Computed values

According to HSE03, the ZrTi3VN5(110) surface (space group I4mm) (slab thickness = 6.5 Å) (remark: doubtful: this k-mesh is coarse for a metal) has a work function φ of 2.75 eV. At the DFT (PBE) level, neutral antisite scandium on the titanium sublattice in Sc3TiN4 (space group Pm-3m) (32-atom host supercell, chemical potentials taken from the elemental phases) shows a defect formation enthalpy ΔH_f of -0.63 eV. According to DFT (PBEsol), a (10-10) surface slab of SiO2 (approximately 7 Å thick) has a calculated bandgap energy of 2.11 eV. At the BLYP level, the neutral oxygen interstitial in NbSiC2 (space group P63mc) (supercell size: 32 atoms) shows a D(E) averaged from about 0.4 eV below to about 0.4 eV above E_F of 0.367 states/eV per atom. At the DFT (PBEsol) level, the CrNb2CN2(001) surface (space group Immm) (slab thickness = 13.8 Å) shows an average nearest-neighbor distance of 2.087 angstrom, a z_max − z_min of the slab's atomic positions of 12.20 angstrom and a shortest nearest-neighbor distance of 2.026 angstrom. According to MACE-MPA-0 (machine-learned potential), the (11-20) surface of CdZnTe2 (space group R3m) (4.4 Å film) has a surface energy of 0.14 J/m^2. At the DFT (PBE) level, the (100) surface of LiMnAsO4 (space group I-4) (12.4 Å film) shows a magnetization M of 0.71 Bohr magnetons per atom. According to DFT (r2SCAN), a neutral niobium monovacancy (3-fold site) in Nb3AlC2 (space group P63/mmc) (supercell size: 48 atoms) has a mean radial shift ⟨Δr⟩ of the defect's first neighbours (negative if inward) of 0.002 angstrom and a largest displacement of a host atom of 0.101 angstrom. At the DFT (PBE) level, the (100) surface of HfNb2C3 (space group C2/m) (9.6 Å film) (remark: doubtful) shows a D(E) averaged from about 0.2 eV below to about 0.2 eV above E_F of 0.414 states/eV per atom. At the HSE03 level, beta-InSe (space group P63/mmc) shows a calculated max. energy gap near E_F of 1.002 eV and a calculated electronic gap between occupied and empty levels of 1.002 eV. In the lab, InSe (P63/mmc) shows a band gap of 1.27 eV (300 K, optical absorption). According to HSE06@PBE, the (110) surface of β-Ga2O3 (space group C2/m) (6.0 Å film) has an ionization potential of 8.62 eV. According to PBE+D3(BJ), a neutral molybdenum monovacancy (next to 3 S, 2 Se and 1 Te) in Mo4S3Se4Te (space group Pm) (supercell size: 24 atoms) has a mean radial shift ⟨Δr⟩ of the defect's first neighbours (negative if inward) of -0.002 angstrom and a largest displacement of a host atom of 0.666 angstrom. According to BLYP, neutral antisite cobalt on the tantalum sublattice in half-Heusler TaCoSb (24-atom host supercell, chemical potentials taken from the elemental phases) (remark: doubtful: it includes the strain energy of another functional's geometry) has a defect formation enthalpy ΔH_f of -1.40 eV. According to optB88-vdW, a 2D sheet of CdGeCl6 has an E_vac − E_CBM of 5.18 eV. According to hybrid DFT (HSE06), a 2D sheet of VSnS3Se (space group P21/m) (1 layer thick) has a magnetization M of 0.17 Bohr magnetons per atom. At the MACE-MPA-0 (machine-learned potential) level, a neutral O vacancy (site 3 of 4) in Y2TaNbO8 (space group C2) (24-atom cell, from the pure elements) shows a defect formation enthalpy ΔH_f of 6.22 eV. At the DFT (r2SCAN) level, zinc replacing aluminum (12-fold site) in La3Al11 (space group C2/m) (on 1 of 22 sublattice sites) shows a D(E) averaged from about 0.4 eV below to about 0.4 eV above E_F of 0.317 states/eV per atom. At the SevenNet-l3i5 (machine-learned potential) level, the (100) surface of ThMn2Ge2 (space group I4/mmm) (6.0 Å film) shows a surface energy of 1.46 J/m^2. At the DFT (LDA) level, a neutral tungsten monovacancy in WMoSSe3 (space group P3m1) (24-atom host supercell, chemical potentials taken from the elemental phases) (remark: doubtful: it includes the strain energy of another functional's geometry) shows a defect formation enthalpy ΔH_f of 4.71 eV. At the WC level, a (001) film of TiC (about 9 Å thick, with Mo for the outermost Ti) shows a work function φ of 3.88 eV. At the DFT (PBEsol) level, antimony replacing ruthenium in rutile RuO2 (on 1 of 8 sublattice sites) (remark: doubtful) shows a substitution energy of -0.67 eV. According to DFT (PBE), the (001) surface of Ni2Ge (space group Pnma) (3.6 Å film) has a work function φ of 4.47 eV. According to DFT (PBE), SnPbS2 (space group P4/mmm) (remark: doubtful: the cell and its end members may not have kept one structure) has an alloy formation enthalpy from the Fm-3m parent compounds PbS and SnS of 7.063 meV atom⁻¹. At the r2SCAN+D4 level, a neutral As vacancy in wurtzite AlAs (space group P63mc) (72-atom cell) (remark: doubtful) shows a total spin moment per cell of 0.500 μ_B and a largest local spin magnetic moment μ_spin of 0.040 μ_B. According to DFT (r2SCAN), the MgMnMo2N4(11-20) surface (space group P-3m1) (slab thickness = 5.7 Å) has a calculated bandgap energy of 0.00 eV. According to r2SCAN+D3(BJ), SnSSe (space group Pm) has an a of 6.115 angstrom, a length of lattice vector b of 3.745 angstrom, a cell parameter along the c axis of 12.95 angstrom, a mass per unit volume of 5.146 g/cm3, an average nearest-neighbor distance of 2.614 angstrom and a conventional-cell β of 90.11 °. According to DFT (r2SCAN), the (11-20) surface of Ba2PCl (space group R-3m) (4.6 Å film) has a surface energy of 0.53 J/m^2. At the DFT (PBE) level, Lu2GaAlO6 (space group C2/m) shows a calculated bandgap energy of 3.40 eV. At the DFT (PBEsol) level, neutral antisite tin on the zirconium sublattice (next to 8 Zr) in Zr3Sn (space group Fm-3m) (supercell size: 32 atoms) shows a D(E) averaged from about 0.4 eV below to about 0.4 eV above E_F of 1.054 states/eV per atom. At the DFT (r2SCAN) level, the Ta2O5(010) surface (space group Cmmm) (slab thickness = 6.6 Å) shows an E_vac − E_CBM of 3.50 eV. In the lab, Ta2O5 (phase not stated) shows an electron affinity of 3.3 eV. At the DFT (r2SCAN) level, FePtNi6 (space group P4/mmm) shows a D(E) averaged from about 0.4 eV below to about 0.4 eV above E_F of 0.940 states/eV per atom, a spin polarisation of the electronic states near the Fermi level of -65.92 % and a largest local spin magnetic moment μ_spin of 3.168 μ_B. According to DFT (r2SCAN), neutral antisite tantalum on the niobium sublattice in TaNbC2 (space group P-6m2) (32-atom host supercell, chemical potentials taken from the elemental phases) (remark: doubtful: it includes the strain energy of another functional's geometry) has a defect formation enthalpy ΔH_f of -0.21 eV.